DFT results

crystal  space group  system  method  remark  result  measured
B4 OZn  -  -1% uniaxial strain along [1-100]  rigid-ion Morse (force field)  without LO-TO splitting  highest Γ-point phonon frequency 661 1/cm  unstrained OZn (P63mc): highest zone-centre phonon 551.7 cm⁻¹ (single crystal, 10 K, inelastic neutron scattering)
Li2InAlS2Se2  P1  -  DFT-r2SCAN  -  electron effective mass m* 0.34 m0  -